{"formula": "BrCl₃Mg₂", "sg": "P3m1", "xc": "PET-OMat-S+D3(BJ) (machine-learned potential)", "remark": "without LO-TO splitting", "highest optical phonon frequency at Γ [1/cm]": 380}
{"formula": "C₅GeSn₆", "sg": "Cm", "xc": "PET-OMat-S (machine-learned potential)", "remark": "without LO-TO splitting", "highest optical phonon frequency at Γ [1/cm]": 585}
{"formula": "In3P2As", "sg": "Imm2", "xc": "PET-MAD-S 1.6 (machine-learned potential)", "remark": "without LO-TO splitting", "highest optical phonon frequency at Γ [1/cm]": 319}
{"formula": "MoS₄Sn", "sg": "P6̄m2", "xc": "r2SCAN+rVV10", "remark": "without LO-TO splitting", "highest optical phonon frequency at Γ [1/cm]": 433}
{"formula": "PbS₂Sn", "sg": "P4/mmm", "xc": "DFT-r2SCAN", "remark": "without LO-TO splitting", "highest optical phonon frequency at Γ [1/cm]": 126}
{"formula": "AlInP₂", "sg": "P4̄m2", "case": "+0.8% uniaxial strain along [001]", "xc": "DFT-PBEsol", "remark": "without LO-TO splitting", "highest optical phonon frequency at Γ [1/cm]": 411}
{"formula": "NbW₆", "sg": "C2/m", "xc": "PET-OMAD-S (machine-learned potential)", "remark": "without LO-TO splitting", "highest optical phonon frequency at Γ [1/cm]": 233}
{"formula": "HgPbSe₂", "case": "isolated sheet, -0.75% biaxial strain in its plane", "xc": "PET-MAD-S 1.6 (machine-learned potential)", "remark": "without LO-TO splitting", "highest optical phonon frequency at Γ [1/cm]": 178}
{"formula": "Mg₂SSe", "sg": "P4̄m2", "case": "+0.5% uniaxial strain along [110]", "xc": "DFT-PBEsol", "remark": "without LO-TO splitting", "highest optical phonon frequency at Γ [1/cm]": 325}
{"formula": "Al₂O₆ScY", "sg": "Fm3̄m", "xc": "MACE-MPA-0 (machine-learned potential)", "remark": "without LO-TO splitting", "highest optical phonon frequency at Γ [1/cm]": 881}
{"formula": "WS₂ (tungsten disulphide)", "sg": "P6₃/mmc", "case": "+2% uniaxial strain along [11-20], other dimensions held", "experimental value": "unstrained WS2 (P63/mmc): highest zone-centre phonon 438.3 cm⁻¹ (powder, 300 K, infrared reflectance)", "xc": "PBE+D3(BJ)", "remark": "without LO-TO splitting", "highest optical phonon frequency at Γ [1/cm]": 433}
{"formula": "L10 NiCu", "sg": "P4/mmm", "case": "+3% biaxial strain in the (100) plane", "xc": "PET-OMAD-S (machine-learned potential)", "remark": "without LO-TO splitting", "highest optical phonon frequency at Γ [1/cm]": 257}
{"formula": "CoPdRuSi₆", "sg": "I4mm", "xc": "PET-OMat-S (machine-learned potential)", "remark": "without LO-TO splitting", "highest optical phonon frequency at Γ [1/cm]": 353}
{"formula": "Mg4STe3", "sg": "P-4m2", "case": "+1.5% biaxial strain in the (001) plane, other dimensions held", "xc": "optB88-vdW", "remark": "without LO-TO splitting", "highest optical phonon frequency at Γ [1/cm]": 309}
{"formula": "beta-tin(II) selenide", "case": "-2% biaxial strain in the (010) plane", "xc": "rev-vdW-DF2", "remark": "without LO-TO splitting", "highest optical phonon frequency at Γ [1/cm]": 149}
{"formula": "Ga2YN3", "sg": "Immm", "xc": "DFT-r2SCAN", "remark": "without LO-TO splitting", "highest optical phonon frequency at Γ [1/cm]": 613}